{"compound": "HfMo2Si2Zr", "space_group": "Pmn2_1", "method": "r2SCAN", "bulk modulus B [GPa]": 192}
{"compound": "BrI3Mg4Te2", "space_group": "Cm", "method": "r2SCAN+D3(BJ)-ATM", "remark": "doubtful", "electron effective mass m* [mₑ]": 0.36}
{"compound": "Hf3InP", "space_group": "Cmcm", "system": "+2.4% uniaxial strain along [010], other dimensions held", "method": "r2SCAN", "mean density of states in a window of roughly ±0.2 eV centred on EF [states/eV per atom]": 0.648}
{"compound": "palladium monotelluride", "space_group": "P6_3mc", "method": "rSCAN", "E_f [eV per atom]": -0.14, "experiment": "PdTe (kotulskite, P63/mmc): formation enthalpy = -37.7 kJ/mol (298.15 K)"}
{"compound": "PuRhGa", "space_group": "P-62m", "method": "r2SCAN", "remark": "not the ground state", "E_f [eV per atom]": -0.81}
{"compound": "Ca2MnO2SSeZn", "space_group": "P3m1", "method": "MACE-MPA-0 (machine-learned potential)", "frequency of the lowest Γ-point optical mode (negative values denote imaginary frequencies) [1/cm]": 37.28}
{"compound": "AgCu2In5", "space_group": "Cm", "system": "-0.8% biaxial strain in the (001) plane", "method": "r2SCAN", "distance from silver to the furthest atom in its first coordination sphere [Å]": 3.137, "strain perpendicular to the (001) plane [%]": 1.299}
{"compound": "FeNaP", "space_group": "P4/nmm", "system": "at 1.5 GPa", "method": "PBEsol+DMFT", "max. long-lived d moment (PM state) [Bohr magnetons]": 0.232, "maximum short-time (τ = 0) d-shell moment [Bohr magnetons]": 1.714, "mass enhancement factor": 1.383}
{"compound": "Cs2Cu2HfSe4", "space_group": "C222", "method": "r2SCAN+rVV10", "remark": "doubtful: it includes the strain energy of another functional's geometry", "E_f [eV per atom]": -1.17}
{"compound": "Ni3PSr4", "space_group": "Pmm2", "system": "on the lattice of Sr4Pt3P", "method": "r2SCAN", "bulk modulus B [GPa]": 28}
{"compound": "AgCuMgZn6", "space_group": "Cm", "system": "+1.5% biaxial strain in the (010) plane", "method": "HSE06", "calculated energy gap [eV]": 0.00}
{"compound": "BSe2Ta2", "space_group": "R-3m", "method": "rev-vdW-DF2", "atomic volume [Å^3/atom]": 17.7}
{"compound": "Se2TlY", "space_group": "R-3m", "system": "on the lattice of ScTlSe2", "method": "PBEsol", "bulk modulus B [GPa]": 68}
{"compound": "Cu2HgSeSiTe3", "space_group": "Cm", "method": "MACE-MPA-0 (machine-learned potential)", "remark": "without LO-TO splitting", "top zone-centre optical mode [1/cm]": 330}
{"compound": "cadmium manganite", "space_group": "Imma", "method": "PET-OMat-S (machine-learned potential)", "atomic volume [Å^3/atom]": 12.6}
{"compound": "indium(III) telluride", "space_group": "Cmc2_1", "system": "-0.5% biaxial strain in the (001) plane", "method": "HSE06+D3", "atomic volume [Å^3/atom]": 33.8, "experiment": "unstrained In2Te3 (F-43m): volume = 35.18 Å³/atom (diffraction)"}
{"compound": "S7Y2Zr2", "space_group": "C2/m", "method": "r2SCAN", "E_f [eV per atom]": -1.94}
{"compound": "Al4AsGaSb4", "space_group": "Imm2", "method": "r2SCAN", "calculated minimum vertical band gap [eV]": 0.937}
{"compound": "Al2AsGaP2", "space_group": "I4mm", "method": "HSE03", "calculated energy gap [eV]": 0.00}
{"compound": "AlIn6P7", "space_group": "R3m", "method": "PET-OMAD-S (machine-learned potential)", "frequency of the lowest Γ-point optical mode (negative values denote imaginary frequencies) [1/cm]": 30.56}
{"compound": "Ga2Ir3Ti5", "space_group": "P3m1", "method": "LDA", "mean density of states in a window of roughly ±0.2 eV centred on EF [states/eV per atom]": 1.077}
{"compound": "H2IK", "space_group": "P2_1/m", "method": "rev-vdW-DF2", "electron effective mass m* [mₑ]": 0.51}
{"compound": "Ca4GeNi4Si3", "space_group": "R3", "method": "r2SCAN", "atomic volume [Å^3/atom]": 19.2}
{"compound": "CdCu4O8Zn", "space_group": "F-43m", "method": "SevenNet-l3i5 (machine-learned potential)", "atomic volume [Å^3/atom]": 11.2}